Simulation summary

HSE06@PBE run on Mg4SSe2Te in I-42m finished: theoretical band gap Eg = 3.21 eV
PBE+D3(BJ) run on SeTeW, ultrathin sheet, parallel-stacked bilayer, Se on top of W finished: unit-cell parameter a = 3.388 angstrom, average nearest-neighbour interatomic distance = 2.603 angstrom, thickness between the outermost atoms = 10.13 angstrom, distance between the centres of the two layers = 6.621 angstrom
MACE-MPA-0 (machine-learned potential) run on AsCd2EuSb in P3m1, 1:1 superlattice finished: polycrystalline shear modulus in the Voigt-Reuss-Hill approximation = 17.88 GPa, VRH Young's modulus = 47.40 GPa, highest Gamma-point phonon wavenumber of the calculated cell = 139.7 1/cm
DFT (PBEsol) run on GeHf2O8Si in Cmmm, 1:1 superlattice finished: average distance between Ge and its 6 nearest neighbours = 1.939 angstrom
MS2 run on Bi2SeTe2, ultrathin sheet (remark: doubtful) finished: E_vac − E_VBM = 6.00 eV
PBE+D3 run on Bi2S3 (bismuth sulfide), ultrathin sheet, bilayer, 0° twist, S atop S finished: interlayer binding energy Eb of the two sheets = 0.206 J/m^2
PET-OMAD-S (machine-learned potential) run on Ag3Au3InSn in P3m1, 2 + 2 superlattice finished: ΔHf = -0.08 eV atom⁻¹
DFT (PBEsol) run on SrTiO3 (strontium titanium oxide) in P4mm finished: V/N = 11.9 Å³/atom; vs measured: SrTiO3 (Pm-3m): volume 11.91 Å³/atom (diffraction)
DFT (PBEsol) run on Cu-Ag-In-Sn compound CuAgIn5Sn in P4mm, 2:2 superlattice finished: V/N = 21.9 Å³/atom
DFT (PBE) run on ordered HgSe0.5Te0.5 in P3m1 finished: unit-cell parameter a = 4.572 angstrom, length of lattice vector c = 7.488 angstrom, density = 7.447 g/cm^3, average nearest-neighbour interatomic distance = 2.760 angstrom, average distance between Te and its 4 nearest neighbours = 2.852 angstrom
PET-OMAD-S (machine-learned potential) run on Y2GaN3 (yttrium gallium nitride) in P-3m1 finished: bulk modulus B0 = 172 GPa
PET-OMat-S (machine-learned potential) run on Hf3Zr3C2N2 in R3, 1 + 1 superlattice finished: V/N = 14.7 Å³/atom
PBE+D4 run on InSe (indium selenide), ultrathin sheet, bilayer, 180° twist, Se on top of In finished: CBM depth below vacuum = 4.59 eV
DFT (PBE) run on Co-Rh compound CoRh in P4/nmm, 2:2 superlattice finished: V/N = 12.6 Å³/atom
r2SCAN meta-GGA run on ordered PdSi0.25Ge0.75 in Pm finished: ΔHf = -0.45 eV atom⁻¹
r2SCAN meta-GGA run on GeO8SiZr2 in Pm (remark: doubtful: it includes the strain energy of another functional's geometry) finished: ΔHf = -2.92 eV atom⁻¹
SevenNet-l3i5 (machine-learned potential) run on Sn4TeSSe2 in P4/mmm, 3 + 3 superlattice finished: ΔHf = -0.36 eV atom⁻¹
DFT (PBEsol) run on diamond-cubic Ge in Fd-3m finished: bulk modulus B0 = 68 GPa; vs measured: bulk modulus 77.2 GPa (diamond, 298 K)
PBE+D3(BJ) run on ZrSnS4 (zirconium tin sulfide) in P3m1 finished: unit-cell parameter a = 3.647 angstrom, length of lattice vector c = 11.59 angstrom, density = 4.205 g/cm^3, average nearest-neighbour interatomic distance = 2.566 angstrom, average distance between S and its 3 nearest neighbours = 2.566 angstrom
PBE+D3(BJ) run on ZrS2, sheet, two layers, parallel, S over a deeper S finished: unit-cell parameter a = 3.636 angstrom, average nearest-neighbour interatomic distance = 2.557 angstrom, thickness between the outermost atoms = 8.661 angstrom, distance between the centres of the two layers = 5.740 angstrom
r2SCAN meta-GGA run on K2AgAs in Cmcm finished: unit-cell parameter a = 9.995 angstrom, lattice parameter b = 7.915 angstrom, length of lattice vector c = 6.015 angstrom, density = 3.643 g/cm^3, average nearest-neighbour interatomic distance = 2.977 angstrom, average distance between As and its 2 nearest neighbours = 2.540 angstrom
DFT (PBE) run on GeHf2S2Si in P-4m2 (remark: doubtful: it includes the strain energy of another functional's geometry) finished: ΔHf = -1.11 eV atom⁻¹
DFT (PBE) run on Bi2GeTe4, ultrathin sheet, bilayer, 0° twist, Te over deeper-lying Te finished: E_vac − E_VBM = 4.63 eV
PBE+D3(BJ) run on SeTeV, ultrathin sheet, bilayer, 180° twist, Se on top of V finished: unit-cell parameter a = 3.415 angstrom, average nearest-neighbour interatomic distance = 2.552 angstrom, thickness between the outermost atoms = 9.783 angstrom, distance between the centres of the two layers = 6.436 angstrom
DFT (PBE) run on HfZrTi2N2 (hafnium zirconium titanium nitride) in Pm, 1:1 superlattice finished: density = 7.686 g/cm^3, average nearest-neighbour interatomic distance = 2.150 angstrom, unit-cell parameter a = 5.157 angstrom, lattice parameter b = 3.165 angstrom, length of lattice vector c = 5.209 angstrom, β angle of the conventional unit cell = 90.29 deg
MS2 run on CeLaTa2S2 (cerium lanthanum tantalum sulfide) in P4mm finished: DOS near EF (about ±0.4 eV) = 1.258 states/eV per atom
SevenNet-0 (machine-learned potential) run on Sc2GaAlO6 (scandium gallium aluminum oxide) in R3 finished: bulk modulus B0 = 178 GPa
PBE+D3(BJ) run on Ce2TeI2, sheet, two layers, parallel, I over Te finished: WF = 3.79 eV
SevenNet-l3i5 (machine-learned potential) run on HfNbVTiSi8 in Amm2, 2 + 2 superlattice finished: ΔHf = -0.50 eV atom⁻¹
HSEsol run on rock-salt LiCl in Fm-3m finished: theoretical band gap Eg = 7.48 eV; vs measured: band gap 9.5 eV (rock-salt, approximate)
DFT (PBE) run on C4CdHgIn2Sc2 in P-4m2, 1:1 superlattice finished: ΔHf = 0.81 eV atom⁻¹
DFT-LDA run on GaSb (gallium antimonide), ultrathin sheet, bilayer, 0° twist, Sb atop Sb finished: DOS near EF (about ±0.2 eV) = 0.401 states/eV per atom, interlayer binding energy Eb of the two sheets = 0.239 J/m^2